Calculated properties

Q: What does PBE+U give for Sr₃Cr₂O₈ (No. 166) (remark: of the electrons alone, at long wavelengths)?
A: The refraction index is 2.22 and the refractive index anisotropy (Δn) is 0.0973.

Q: What does revTPSS give for alpha-CsCl?
A: The long-wavelength transverse optical (TO) phonon frequency is 87.4 cm^-1.
Measurements on CsCl (Pm-3m) find a zone-centre TO phonon of 101 cm⁻¹ (CsCl type).

Task: estimate the B3LYP result for K₃YF₆ (No. 14).
Answer: calculated smallest direct gap 8.81 eV

Q: What does r2SCAN+rVV10 give for NaCrSi2O6 (C2/c)?
A: The compression modulus is 135 GPa.
When NaCrSi2O6 (C2/c) is measured, the bulk modulus is 134 GPa (with a fitted pressure derivative of 2.0, by high-pressure x-ray diffraction, on a single crystal).

Q: What does PBE0 give for Cs₃Bi₂I₆Cl₃ (No. 164)?
A: The cell length a is 8.376 angstrom and the unit-cell parameter c is 10.208 angstrom.
Measurements on it find a = 8.244, c = 10.034 Å (trigonal layered <111> halide perovskite, 300 K, synchrotron powder XRD refinement).

Q: What does HSE06 hybrid DFT give for rock-salt CaO (Fm-3m)?
A: The long-wavelength transverse optical (TO) phonon frequency is 277 cm^-1.
Experimentally, it has a zone-centre TO phonon of 8.8 THz (rock salt, 293 K, inelastic neutron scattering).

Q: What does HSEsol give for Cs₂ZnSn₃Se₈ (No. 19)?
A: The E_f is -0.77 eV/atom.

Task: estimate the LC-ωPBE result for α-Cs3Sb2Cl9 (P321) (on the r2SCAN+rVV10 structure).
Answer: calculated energy gap 7.26 eV
Experimentally, it has an optical gap of 2.86 eV (single crystal, 295 K, UV-vis absorption edge).

Task: estimate the DFT (PBE) result for V₅Si₃ (No. 140).
Answer: unit-cell parameter c 4.729 angstrom
Experimentally, it has a = 9.429, c = 4.757 Å.

Task: estimate the LAK result for Rb₂AgVS₄ (No. 70).
Answer: cell length a 5.960 angstrom, lattice constant b 13.495 angstrom and unit-cell parameter c 23.013 angstrom
Experimentally, Rb2AgVS4 (Fddd) has a = 5.82, b = 13.359, c = 23.184 Å (diffraction, on the paper's own axes).

Task: estimate the r2SCAN+rVV10 result for NaCl-type CeN.
Answer: E_f -1.75 eV/atom
Experimentally, it has a formation enthalpy of -78.2 kcal/mol, or -1.7 eV/atom (298 K).

Task: estimate the MS2 result for wurtzite BeO.
Answer: compression modulus 225 GPa
When it is measured, the bulk modulus is 214 GPa (ultrasonics).